Task: estimate the B3LYP result for alpha-Na3PS4.
Answer: volume 22.6 Å^3/atom
Experimentally, it has a volume of 21.44 Å³/atom (300 K, diffraction).

Q: What does revPBE+D3 give for cubic OsSe2 in Pa-3?
A: The volume is 17.4 Å^3/atom.
Experimentally, OsSe2 (Pa-3) has a volume of 17.52 Å³/atom (diffraction).

Q: What does BEEF-vdW give for B20 MnSi in P213?
A: The volume is 11.5 Å^3/atom.
When it is measured, the volume is 11.82 Å³/atom (diffraction).

Task: estimate the MS2 result for tetragonal CsO2.
Answer: volume 23.9 Å^3/atom
In experiments on it, the volume is 24.55 Å³/atom (diffraction).

Task: estimate the optB88-vdW result for cubic K2S in Fm-3m.
Answer: volume 33.2 Å^3/atom
When it is measured, the volume is 33.65 Å³/atom (diffraction).

Task: estimate the revPBE result for cubic MnIrSn in F-43m.
Answer: volume 19.7 Å^3/atom
In experiments on MnIrSn (F-43m), the volume is 19.69 Å³/atom (diffraction).

Q: What does rev-vdW-DF2 give for L12 PdCu3 in Pm-3m?
A: The volume is 12.6 Å^3/atom.
Measurements on it find a volume of 12.56 Å³/atom (diffraction).

Task: estimate the r2SCAN-L result for monoclinic Cu2GeS3.
Answer: volume 18.5 Å^3/atom